Calculated properties

Task: estimate the PET-OMAD-S (machine-learned potential) result for LaNi2Al3 (P6/mmm).
Answer: shear modulus (VRH average) 55.36 GPa, modulus of elasticity (Hill average) 140.0 GPa, elastic constant C11 158.4 GPa, elastic constant C12 50.34 GPa, elastic constant C13 74.68 GPa and elastic constant C33 183.4 GPa

Task: estimate the r2SCAN meta-GGA result for ilmenite-type MgSnO3 (R-3).
Answer: shear modulus (VRH average) 85.88 GPa, modulus of elasticity (Hill average) 219.0 GPa, elastic constant C11 310.4 GPa, elastic constant C12 129.9 GPa, elastic constant C13 86.98 GPa and elastic constant C33 249.7 GPa

Q: What does DFT (PBEsol) give for monoclinic HfO2 (P21/c)?
A: The shear modulus (VRH average) is 104.8 GPa, the modulus of elasticity (Hill average) is 268.2 GPa, the Voigt-Reuss-Hill Poisson ratio ν_VRH is 0.280, the longitudinal wave speed c_L in a polycrystal is 5.759 km/s and the transverse acoustic velocity v_T in polycrystalline form is 3.186 km/s.
Measurements on HfO2 (P21/c) find a shear modulus of 109.2 GPa (powder, sonic resonance at room temperature) and a Young's modulus of 240 GPa (monoclinic, 298 K). Measurements on HfO2 (phase not stated) find a Poisson's ratio of 0.25 (bulk value).

Q: What does BEEF-vdW give for AgCuGa2Se4 (I-42m)?
A: The shear modulus (VRH average) is 20.04 GPa, the modulus of elasticity (Hill average) is 53.08 GPa, the elastic constant C11 is 65.48 GPa, the elastic constant C12 is 41.96 GPa, the elastic constant C13 is 42.15 GPa and the elastic constant C33 is 69.89 GPa.